At the DFT (PBEsol) level, ZrNbP (Pnma) ((001) in-plane biaxial strain of -2.4%) shows a volume of 16.1 Å^3/atom. Experiment gives unstrained ZrNbP (Pnma) a volume of 17.08 Å³/atom (diffraction).

At the DFT (PBE) level, Ge₂N₂O (Cmc2₁) shows a length of lattice vector a of 9.459 Å, a b lattice parameter of 5.849 Å, a lattice parameter c of 5.193 Å, a ρ of 4.375 g cm⁻³, a mean NN distance of 1.816 Å and a shortest bond length from Ge to its first coordination sphere of 1.793 Å. In the lab, it shows a = 9.312, b = 5.755, c = 5.105 Å (time-of-flight neutron diffraction, on the paper's own axes).

At the HSE06@PBE level, BiAlO₃ (P6₃/mmc) (cell parameters taken from YAlO₃) shows a computed minimum direct band gap of 2.750 eV.

At the DFT (PBE) level, YGaAlN₃ (P2₁) (+2.4% uniaxial deformation along [010]) shows a volume of 13.2 Å^3/atom.

According to DFT (PBEsol), a free-standing 2D crystal of SnBi₂Te₄ has a computed minimum direct band gap of 0.873 eV.

According to DFT (r2SCAN), Na2TiO3 (C2/c) (+1% uniaxial strain along [001]) has a computed E_gap of 3.79 eV.

At the rigid-ion Morse (force field) level, rock-salt CaO (Fm-3m) shows a longitudinal sound speed in the polycrystalline material of 7.797 km s⁻¹, a polycrystalline transverse sound velocity of 4.389 km s⁻¹ and an elastic-constant Debye temperature T_D of 608.9 K. When it is measured, the longitudinal speed of sound is 7.933 km/s (rock salt, 273 K, Hill average of single-crystal constants, ultrasonic pulse), the transverse speed of sound is 4.92 km/s (rock salt, 298 K, Hill average of single-crystal constants, ultrasonic pulse) and the Debye temperature is 674.9 K (rock salt, 298 K, from elastic constants, Hill average, pulse ultrasonics).

At the PET-MAD-S 1.6+D3(BJ) (machine-learned potential) level, a free-standing 2D crystal of Sb₂OTe₂ (both in-plane lattice constants changed by -0.75%) shows an energy relative to the unstrained structure of 0.766 meV/atom and a mean normal membrane stress (tension positive) of -0.354 N/m.